Calculated properties

Q: What does PBE0 give for RhSi (P21/c)?
A: The a-axis length is 4.571 Å, the b-axis length is 4.541 Å, the unit cell dimension c is 5.521 Å and the unit cell parameter beta is 115.50 degrees.
In experiments on it, a = 4.589, b = 4.573, c = 5.524 Å (powder, on the paper's own axes).